{"formula": "Lu2Sc3N5", "sg": "Immm", "case": "(010) surface, 9.2 Å film", "xc": "vdW-DF", "remark": "doubtful: the gap is so narrow that the bands may be crossed or inverted", "calculated band gap [eV]": 0.1}
{"formula": "trigonal Si₅GeC₆", "sg": "P31m", "xc": "GFN1-xTB (tight binding)", "energy of mixing from SiC and GeC in the P63mc structure [meV/atom]": -46.75}
{"formula": "trigonal Ga₂NAs(112̄0) surface", "sg": "P3m1", "case": "thickness t = 5.4 Å", "xc": "PW91", "electron affinity [eV]": 4.4}
{"formula": "rhombohedral GeSi₂N₄", "sg": "R3m", "case": "O_{N} (site 4 of 4), 1-in-16 replacement", "xc": "DFT-PBE", "substitution energy [eV]": -0.7}
{"formula": "ZrTi3N4", "sg": "Pm-3m", "case": "Mo substituting for Zr, 1 in 4", "xc": "DFT-PBEsol", "substitution energy [eV]": 2.5}
{"formula": "monoclinic In₃Al₅P₈", "sg": "Cm", "case": "Hg_{Al} (site 4 of 5), 1-in-10 replacement", "xc": "DFT-PBEsol", "lattice constant a [Å]": 26.27, "lattice constant b [Å]": 3.988, "lattice constant c [Å]": 6.858, "mean distance from the doped site to its 4 nearest neighbours [Å]": 2.515, "change in volume per atom [%]": 1.018}
{"formula": "Zr2Si3Ge", "sg": "C2", "xc": "DFT-PBE", "shortest distance between two atoms [Å]": 2.659}
{"formula": "monoclinic W₄SeTe₇", "sg": "Pm", "case": "neutral Se_{Te} (site 2 of 7), supercell of 24 atoms", "xc": "HSE06@PBE", "calculated widest gap near the Fermi level [eV]": 1.079, "calculated gap between filled and empty levels [eV]": 1.079}
{"formula": "monoclinic SnSiGe₂S₄Se₄", "sg": "Pm", "case": "neutral V_{S} (next to 2 Ge and 1 Sn), 24-site supercell, all Δμ = 0 relative to the elemental phases", "xc": "PET-OMAD-S (machine-learned potential)", "remark": "doubtful: it includes the strain energy of another functional's geometry", "formation energy [eV]": 1.0}
{"formula": "PdAs2", "sg": "Pa-3", "xc": "WC", "calculated band gap [eV]": 0.0}
{"formula": "trigonal TaNbN(112̄0) surface", "sg": "P3m1", "case": "thickness t = 6.2 Å", "xc": "DFT-PBEsol", "surface energy [J/m²]": 3.0}
{"formula": "triclinic Ga₁₀AlInP₁₀As₂", "sg": "P1", "xc": "PBE+D3", "remark": "doubtful: it includes the strain energy of another functional's geometry", "formation energy [eV per atom]": -0.3}
{"formula": "monoclinic Ga₂PAs", "sg": "Cm", "case": "neutral Cuᵢ, biaxially strained by -0.75% in the (112̄0) plane ({110} in cubic notation), cell of 36 atoms, elemental reference states", "xc": "PBEsol+D3", "remark": "doubtful: it includes the strain energy of another functional's geometry", "formation energy [eV]": 2.3}
{"formula": "L10 CoNi(110) surface", "case": "thickness t = 5.1 Å", "xc": "DFT-PBEsol", "work function [eV]": 4.9}
{"formula": "LiF", "observed": "volume 8.17 Å³/atom (diffraction)", "xc": "SevenNet-0 (machine-learned potential)", "volume [Å³ per atom]": 9}
{"formula": "In3Al3SbP3As2", "sg": "Cm", "xc": "DFT-PBE", "volume [Å³ per atom]": 26}